Simulation summary

EAM (force field) run on W3Mo5 (C2) (remark: without LO-TO splitting) finished: ω_max(Γ) = 278 1/cm
DFT-LDA run on cubic ZrBaO3, +1.6% uniaxial strain along [111], other dimensions held (remark: without LO-TO splitting) finished: ω_max(Γ) = 509 1/cm; vs lab value: unstrained ZrBaO3 (cubic perovskite, Pm-3m): highest zone-centre phonon = 516 cm⁻¹ (single crystal, infrared reflectivity with Kramers-Kronig analysis)
DFT (PBE) run on AlCuSSe (R3m), -1.5% biaxial strain in the (11-20) plane (remark: without LO-TO splitting) finished: ω_max(Γ) = 510 1/cm
DFT (PBEsol) run on orthorhombic PbCsBr3 (remark: without LO-TO splitting) finished: ω_max(Γ) = 145 1/cm